Crystal & Symmetry & Case & Method & Remark & Result & observed \\
\hline
TiCoNiGa & P4mm & - & PBE & - & average DOS within approximately ±0.2 eV of the Fermi level 0.709 states/eV per atom; average v$_F$ 2.631 10⁵ m/s; degree of spin polarisation around E$_F$ 14.07 %; largest atomic spin magnetic moment 0.769 μB; polarization-averaged intraband plasma energy 3.539 eV; in-plane Drude plasma frequency 3.915 eV & - \\
WO3 & P-421m & +1% uniaxial strain along [110] & r2SCAN & without LO-TO splitting & highest phonon wavenumber at q = 0 (without LO–TO splitting) 1053 cm-1 & - \\
Ga$_5$InAs$_6$ & P3m1 & -3% uniaxial strain along [0001], other dimensions held & r2SCAN & - & wavenumber of the lowest-lying optical phonon at the Brillouin zone centre (negative if imaginary) 34.00 cm-1 & - \\
ordered NiGe$_{0.5}$Si$_{0.5}$ & P2$_1$/m & +1% biaxial strain in the (001) plane & PBEsol & - & average DOS within approximately ±0.2 eV of the Fermi level 0.262 states/eV per atom; average in-plane normal stress (+ tensile, − compressive) 2.740 GPa & - \\
CsCl-type RuAl & - & -2% uniaxial strain along [111] & SevenNet-l3i5 (machine-learned potential) & - & atomic volume 13.5 Å³/atom & unstrained RuAl (Pm-3m): volume = 13.39 Å³/atom (diffraction) \\
ordered W$_{0.5}$Mo$_{0.5}$N & P3m1 & - & RPBE & doubtful: it includes the strain energy of another functional's geometry & formation energy per atom -0.15 eV atom⁻¹ & - \\
ZrSiC$_2$ & P6$_3$mc & +2.4% biaxial strain in the (0001) plane, other dimensions held & PBE & - & directionally averaged hole effective mass (harmonic mean) 0.839 mₑ & - \\
HfLi$_8$O$_6$ & R$\bar{3}$ & +2% biaxial strain in the (0001) plane, other dimensions held & HSE06@PBE & - & calculated minimum vertical band gap 6.822 eV & - \\
Sc$_4$ZnMgO$_8$ & F$\bar{4}$3m & -2.4% uniaxial strain along [001] & rigid-ion Morse (force field) & - & atomic volume 11.8 Å³/atom & - \\
Si5GeN8 & Cc & - & LAK & - & calculated minimum vertical band gap 5.296 eV & - \\
LiNaSiH$_6$ & F$\bar{4}$3m & - & PET-OMAD-S (machine-learned potential) & - & formation energy per atom -0.12 eV atom⁻¹ & - \\
Sc$_2$O$_3$ & Pbcn & - & PBEsol & - & directionally averaged hole effective mass (harmonic mean) 1.344 mₑ & - \\
IrFeP & Amm2 & -2% biaxial strain in the (001) plane & PBE & doubtful & average DOS within approximately ±0.2 eV of the Fermi level 0.343 states/eV per atom; degree of spin polarisation around E$_F$ -58.69 % & - \\
Ni$_3$PtFe$_3$ & R3m & -2.4% biaxial strain in the (0001) plane & PBE & - & lattice parameter a 2.542 Å; lattice parameter c 44.50 Å; density 10.78 g/cm³; average nearest-neighbor distance ⟨d$_{NN}$⟩ 2.499 Å; d$_{min}$(Ni–first shell) 2.485 Å; d$_{max}$ from Ni to its first coordination shell 2.728 Å & - \\
KRbSe$_3$ & Cmc2$_1$ & on the lattice of RbKS3 & r2SCAN & - & calculated minimum vertical band gap 1.163 eV & - \\
NiKCs$_2$F$_6$ & Fm$\bar{3}$m & - & PBE+U & - & formation energy per atom -2.67 eV atom⁻¹ & - \\
Y2OTe2 & P-6m2 & - & r2SCAN & - & lattice parameter a 4.003 Å; lattice parameter c 10.01 Å; density 5.366 g/cm³; average nearest-neighbor distance ⟨d$_{NN}$⟩ 2.732 Å; d$_{min}$(Te–first shell) 3.012 Å; d$_{max}$ from Te to its first coordination shell 3.074 Å & - \\
SnAg$_3$ & P$\bar{6}$m2 & - & r2SCAN & - & atomic volume 19.5 Å³/atom & SnAg3 (Pmmn): volume = 18.49 Å³/atom (diffraction) \\
SnSe & - & two-dimensional (2D) nanosheet & PW91 & doubtful: the cell's symmetry or starting geometry may have kept it from a lower structure & ionization potential 4.29 eV & - \\
Ti$_3$SiO$_8$ & C2/m & - & PBEsol & - & formation energy per atom -3.02 eV atom⁻¹ & - \\
TiZrMg$_2$O$_6$ & Pmm2 & - & MACE-MPA-0+D3(BJ) (machine-learned potential) & - & wavenumber of the lowest-lying optical phonon at the Brillouin zone centre (negative if imaginary) 36.51 cm-1 & - \\
ordered AlTe₀.₂₅Se₀.₂₅S₀.₅ & P3m1 & +1.5% biaxial strain parallel to (0001), zero out-of-plane strain & HSE06 & - & calculated band gap 1.29 eV & - \\
MoSeTe & - & two-dimensional (2D) nanosheet & PBEsol & without LO-TO splitting & highest phonon wavenumber at q = 0 (without LO–TO splitting) 327 cm-1 & - \\
MoTe$_2$ & - & two-dimensional (2D) nanosheet & HSE06 & - & E$_{vac}$ − E$_{CBM}$ 3.48 eV & - \\